Calculated properties

* diamond-cubic Ge in Fd-3m, Zn substituting for Ge, 1 in 54: vdW-DF-cx (remark: doubtful: it includes the strain energy of another functional's geometry) substitution energy 0.67 eV
* Ba8RhPtAg2 in P2/m, neutral Ag vacancy, 24-atom cell: r²SCAN+SOC density of states within about 0.4 eV of the Fermi level 0.680 states/eV per atom
* ordered InP<sub>0.5</sub>Sb<sub>0.5</sub> in P3m1, neutral V<sub>P</sub> (site 1 of 3), 36-atom supercell, elemental reference states: r²SCAN (remark: doubtful: it includes the strain energy of another functional's geometry) formation energy 2.23 eV
* HgS<sub>2</sub>Te<sub>3</sub>Zn<sub>4</sub> in Cm, neutral S<sub>Te</sub> (next to 1 Hg and 3 Zn), 30-atom supercell, elemental reference states: r²SCAN formation energy -0.56 eV
* FeSeTe in P2/m, Cl<sub>Se</sub>, substitution level 1/8: PBEsol density of states within about 0.4 eV of the Fermi level 0.495 states/eV per atom
* InSn5O3F3Br3 in P1, far pair: HISS (remark: doubtful: it includes the strain energy of another functional's geometry) interaction energy of the pair (negative for attraction) -0.780 eV
* CrFe<sub>5</sub>Ni<sub>6</sub> in C2/m: PBEsol (remark: doubtful) shortest distance between two atoms 2.426 Å
* Co<sub>8</sub>MoNb<sub>3</sub> in P3m1: PBEsol density of states within about 0.4 eV of the Fermi level 1.506 states/eV per atom, spin polarisation near the Fermi level -4.72 %, largest spin moment on one atom 0.489 μB
* Mg3BN3 in P63/m, neutral Mg vacancy, 28-atom cell, from the pure elements: HSE06 formation energy 5.21 eV
* CaLa<sub>2</sub>Pd<sub>2</sub>(101) surface in P4/mbm, film 12.7 angstroms in thickness: r²SCAN work function 2.78 eV
* AlNi<sub>3</sub>Te<sub>4</sub> in I-42m: PBEsol density of states within about 0.4 eV of the Fermi level 0.798 states/eV per atom
* Cs2Rb2K4Pd3PtTe8 in P1: rev-vdW-DF2 (remark: doubtful: it includes the strain energy of another functional's geometry) energy of mixing from CsRbK2Pt2Te4 and CsRbK2Pd2Te4 in the C2 structure 0.662 meV/atom
* Br<sub>2</sub>ClHK<sub>2</sub>Rb<sub>2</sub> in P2/m: PBEsol (remark: doubtful) electron effective mass 0.82 electron masses
* Pd8Sn3Pb in Pm: PBEsol mean distance from Sn to its 10 nearest neighbours 2.782 Å, mean distance from Pb to its 10 nearest neighbours 2.822 Å
* Ba<sub>2</sub>InPt<sub>4</sub>Sn in P-3m1: SevenNet-0 (machine-learned potential) elastic constant C44 13.38 GPa, Poisson's ratio (Hill average) 0.347, longitudinal speed of sound in a polycrystal 3.152 km/s, transverse speed of sound in a polycrystal 1.524 km/s, elastic Debye temperature 172.1 K
* OP<sub>2</sub>S<sub>3</sub>Sc<sub>6</sub> in P-1, Sb<sub>P</sub>, substitution level 1/6: PET-MAD-S 1.6 (machine-learned potential) substitution energy 2.38 eV
* CdCsInP<sub>2</sub>(100) surface in C2/m, film 13.7 angstroms in thickness: r²SCAN surface energy 0.28 J/m²
* Fr<sub>2</sub>Se(110) surface in Fm-3m, film 14.9 angstroms in thickness: HSEsol electron affinity 1.66 eV
* Ge2PtS2Te2, neutral Ge-on-Pt antisite in a sheet, 35-atom cell: r²SCAN electron affinity 5.16 eV
* monoclinic InNbO<sub>4</sub>: SevenNet-0 (machine-learned potential) bulk modulus 153 GPa; vs experiment: bulk modulus 179 GPa (powder, synchrotron X-ray diffraction under pressure)
* weissbergite (S<sub>2</sub>SbTl) in P-1: r²SCAN+SOC (remark: doubtful: it includes the strain energy of another functional's geometry) formation energy -0.39 eV per atom
* Pb<sub>5</sub>SSe<sub>2</sub>Te<sub>2</sub> in I4mm: GAM electron effective mass 0.67 electron masses
* C<sub>6</sub>MoTa<sub>4</sub>V(100) surface in C2/m, film 9.3 angstroms in thickness: r²SCAN surface energy 3.38 J/m²
* GaHSiSr(11-20) surface in P3m1, film 4.2 angstroms in thickness: HSE12 ionization energy 4.14 eV